Calculated properties

At the HSE level, Cs$_{2}$H$_{2}$Te (space group #15) shows an a of 11.11 Å, a unit-cell parameter b of 6.302 Å, a c-axis length of 10.98 Å, a mass per unit volume of 3.650 g/cc, an avg. NN distance r$_{NN}$ of 2.535 Å and a lattice angle β of the conventional cell of 110.7 °.
At the r2SCAN+rVV10 level, SnTe$_{2}$ (space group #166) shows a mass per unit volume of 6.591 g/cc, an avg. NN distance r$_{NN}$ of 2.983 Å, an a of 4.214 Å, a c-axis length of 36.76 Å and a shortest distance between tin and a neighbouring atom of 2.977 Å.
According to r2SCAN+D3(BJ), WTiS$_{2}$Se$_{2}$ (space group #187) (biaxially strained by +2.4% in the (0001) plane) (remark: doubtful: the average over energy may be far from the value at the Fermi level itself, and can even change the other way) has an electronic density of states near the Fermi level (within about 0.2 eV) of 0.503 states/eV per atom.
At the r²SCAN level, Hf2Ti2IrCu (space group P4/mmm) shows a mass per unit volume of 11.60 g/cc, an avg. NN distance r$_{NN}$ of 2.757 Å, an a of 3.092 Å, a c-axis length of 10.61 Å and an average nearest-neighbor distance at the 12-coordinate Hf site of 2.946 Å.
According to GGA-PBEsol, MnFe$_{2}$Si (space group #225) (biaxially strained by -1% in the (001) plane) has a mass per unit volume of 7.704 g/cc, an avg. NN distance r$_{NN}$ of 2.389 Å, a shortest Mn–neighbor distance in the first coordination shell of 2.389 Å, a longest center-to-vertex distance in the Mn coordination polyhedron of 2.389 Å and a (001) out-of-plane strain of 1.758 %.
At the GGA-PBEsol level, MnFePdNi5 (space group P4/mmm) shows an electronic density of states near the Fermi level (within about 0.2 eV) of 0.760 states/eV per atom, a spin polarisation of the electronic states near the Fermi level of -36.66 % and a highest spin magnetic moment among all atomic sites of 3.249 μ_B.
At the GGA-PBEsol level, MgCu2GeSe4 (space group I-4) shows a ΔE$_{f}$ of -0.5 eV atom⁻¹.
According to GGA-PBEsol, ordered Cd$_{0.6}$Hg$_{0.4}$Se$_{0.8}$Te$_{0.2}$ (space group #160) has a ΔE$_{f}$ of -0.4 eV atom⁻¹.
According to r²SCAN, Sn$_{3}$PtS$_{7}$Te (space group #160) (under uniaxial strain of +2% in the [0001] direction) has a hole eff. mass (directional harmonic avg.) of 0.870 mₑ, a strain energy E$_{s}$ of 2.860 meV per atom and a uniaxial stress (tension positive) of 1.930 GPa.
At the AM05 level, Ba$_{4}$Pd$_{4}$Li$_{3}$AuZn$_{4}$ (space group #160) shows an electronic density of states near the Fermi level (within about 0.4 eV) of 0.507 states/eV per atom.
According to GGA-PBEsol, CoPtNi3Al5 (space group I4/mmm) has an electronic density of states near the Fermi level (within about 0.4 eV) of 0.521 states/eV per atom, a spin polarisation of the electronic states near the Fermi level of -1.82 %, a highest spin magnetic moment among all atomic sites of 0.108 μ_B and a ΔE relative to the P4mm ordered structure (18% unlike pairs) of 5.953 meV per atom.
At the r2SCAN+SOC level, Sc$_{2}$Rh$_{4}$Ag$_{2}$B (space group #139) (constrained to the Sc$_{2}$Rh$_{4}$Cu$_{2}$B lattice) shows an electronic density of states near the Fermi level (within about 0.2 eV) of 0.265 states/eV per atom.
At the r²SCAN level, Mn$_{5}$PtPdNi$_{3}$ (space group #38) shows a volume of 14 Å^3/atom.
At the BEEF-vdW level, CoPt$_{3}$ (space group #129) (constrained to the CoMn$_{3}$ lattice) shows a net magnetic moment μ of 0.3 μ_B/atom. When unstrained Co0.25Pt0.75 (Pm-3m) is measured, the saturation moment per atom is 0.61 μB.
At the PET-MAD-S 1.6+D3(BJ) (machine-learned potential) level, urea phase IV (CH$_{4}$N$_{2}$O) (at a pressure of 0.5 GPa) (remark: without LO-TO splitting) shows a highest phonon wavenumber at q = 0 (without LO–TO splitting) of 3606 cm-1.
According to EAM (force field), TaCoNi$_{2}$ (space group #139) has a modulus of rigidity (Hill average) of 80.13 GPa, a modulus of elasticity (Hill average) of 214.1 GPa, an energy per atom referenced to the Amm2 structure of 17.26 meV per atom and a Poisson's ratio from the Hill-averaged bulk and shear moduli of 0.336.
At the EAM (force field) level, WPt$_{4}$ (space group #87) (biaxially strained by +2.4% in the (110) plane) shows a strain energy E$_{s}$ of 7.292 meV per atom and an average in-plane normal stress (+ tensile, − compressive) of 2.566 GPa.
According to MACE-MPA-0+D3(BJ) (machine-learned potential), MgHgZn2Te4 (space group R3m) has a volume of 31 Å^3/atom.
According to BEEF-vdW, In7GaSe4S4 (space group P3m1) (+0.75% uniaxial strain along [0001]) has a calculated energy gap of 0.8 eV.
At the GGA-PBEsol level, LiLuCl$_{4}$ (space group #88) shows a calculated energy gap of 4.7 eV.
At the r2SCAN+rVV10 level, HfMo$_{2}$S$_{8}$ (space group #12) shows a mass per unit volume of 4.218 g/cc, an avg. NN distance r$_{NN}$ of 2.238 Å, an a of 10.84 Å, a unit-cell parameter b of 7.406 Å, a c-axis length of 6.167 Å and a lattice angle β of the conventional cell of 94.60 °.
At the GGA-PBEsol level, Co5Pd3 (space group Pmm2) shows an a of 2.598 Å, a unit-cell parameter b of 8.357 Å, a c-axis length of 4.472 Å, a mass per unit volume of 10.50 g/cc and an avg. NN distance r$_{NN}$ of 2.486 Å.
According to PET-OMat-S (machine-learned potential), VFeCoAu (space group #47) has a modulus of rigidity (Hill average) of 100.5 GPa, a modulus of elasticity (Hill average) of 243.5 GPa, a Poisson's ratio from the Hill-averaged bulk and shear moduli of 0.212, a longitudinal wave velocity of the polycrystalline aggregate of 4.896 km s⁻¹, a shear sound speed (polycrystalline) of 2.959 km s⁻¹ and a Debye characteristic temperature from elastic data of 412.9 K.
At the HSE level, Pd$_{3}$PtCu$_{4}$ (space group #123) (P4/mmm configuration, 33% heteroatomic pairs) (remark: doubtful: it includes the strain energy of another functional's geometry) shows an energy difference ΔE with respect to the Im$\bar{3}$m ordered configuration of 3.443 meV per atom.